- V2WMo (space group Fm-3m): r²SCAN (remark: without LO-TO splitting) highest zone-center phonon frequency 293 cm-1
- GaSiIO6 (space group P312, trigonal): RPA@r²SCAN formation energy -1.27 eV/atom
- L12 TiIr3, +1% biaxial strain in the (111) plane: MACE-MPA-0 (machine-learned potential) energy relative to the unstrained cell 5.757 meV/atom, mean in-plane stress, positive in tension 6.154 GPa
- Sr2Li2SSeF2 (space group P4mm): EV93 mean electron effective mass 0.57 m_e
- TaMo2Pt (space group Ama2, orthorhombic): EAM (force field) shear modulus (Hill average) 91.24 GPa, Young's modulus (Hill average) 243.4 GPa, highest zone-centre vibration of the computed cell 317.2 cm⁻¹, energy of mixing from Mo3Pt and Ta3Pt in the Pm-3n structure -54.40 meV/atom, Poisson's ratio (Hill average) 0.334, longitudinal speed of sound in a polycrystal 5.077 km/s
- MgY2HfO6 (space group R-3, rhombohedral), on the lattice of MgLa2HfO6: PBEsol (remark: without LO-TO splitting) highest zone-center phonon frequency 648 cm-1
- In4N3Sb (space group R3m, rhombohedral): PBEsol volume 19.1 Å³/atom
- Co4Al4Si3Ge (space group I4mm): r²SCAN (remark: doubtful: the cells may be in different spin or electronic states, so their differences needn't come from the stated change) energy of mixing from CoAlGe and CoAlSi in the P4/nmm structure 9.280 meV/atom
- CdTe, +1% uniaxial strain along [001]: PBEsol+D3(BJ) volume 33.0 Å³/atom; vs observed: unstrained CdTe (F-43m): volume = 34.01 Å³/atom (diffraction)
- Sc2SiGe (space group Amm2, orthorhombic): r²SCAN volume 18.5 Å³/atom
- In4AlNSb4 (space group R3m, rhombohedral): PBEsol formation energy 0.14 eV/atom
- Na3CdF6 (space group R3, rhombohedral): HSE06 formation energy -2.26 eV/atom